First-principles data

We ran GGA-PBE on GaAlPSb (space group R3m, rhombohedral) and found that its volume per atom is 25.2 Å³/atom.

We ran MACE-MPA-0 (machine-learned potential) on ordered ZnS₀.₅Se₀.₅ (space group P-4m2, tetragonal) and found that its volume per atom is 21.9 Å³/atom.

We ran GGA-PBE on Pt₂Pd₂GeSi₃ (space group Pm, monoclinic) and found that its DOS near E_F (about ±0.2 eV) is 0.263 states/eV per atom.

We ran PET-OMAD-S (machine-learned potential) on YNb₃C₃ (space group P-6m2, hexagonal) ((0001)-plane biaxial strain: -3%) (remark: doubtful: it relaxed to a cell whose proportions differ from the given one's by over 8%) and found that its total energy per atom referenced to zero strain is 16.36 meV atom⁻¹ and its avg. in-plane stress (+ = tension) is -5.737 GPa.

We ran GGA-PBEsol on phenacite-type germanium nitride (uniaxial ε_[1-100] = -2.25%, ε_⊥ = 0) and found that its computed bandgap energy is 2.38 eV.

When SrZrO₃ (strontium zirconate) (space group Pm-3m, cubic) (lattice parameters set to SrTiO₃ values) is calculated with GGA-PBE (remark: doubtful), the direction-averaged hole mass m_h (harmonic mean) is 0.577 m0.

When ordered Sn₀.₂₅Si₀.₇₅C (space group P-43m, cubic) (uniaxial ε_[111] = +1.6%, ε_⊥ = 0) is calculated with GFN1-xTB (tight binding), the total energy per atom referenced to zero strain is 3.573 meV atom⁻¹ and the longitudinal stress in uniaxial tension (+) or compression (−) is 6.039 GPa.

We ran DFT-LDA on GaInNSb (space group P3m1, trigonal) (at 1 gigapascals) and found that its DOS near E_F (about ±0.4 eV) is 0.283 states/eV per atom.

We ran r²SCAN on wurtzite silicon carbide ((0001)-plane biaxial strain: -2%) and found that its volume per atom is 10.0 Å³/atom. In the lab, unstrained SiC (P63mc) shows a volume of 10.34 Å³/atom (diffraction).

We ran AM05 on Ga6AlP3As4 (space group R3m) (+3% uniaxial strain along [11-20], other dimensions held) and found that its CBM effective mass is 0.16 m0.

When ordered Mg₀.₅Zn₀.₅O (space group P-4m2, tetragonal) (at 12 gigapascals) is calculated with GGA-PBEsol, the volume strain ε_V is -7.473 %.

We ran GGA-PBEsol on GaAlN2 (space group Pmc21) (-3% uniaxial strain along [010]) (remark: without LO-TO splitting) and found that its ω_max(Γ) is 727 cm⁻¹.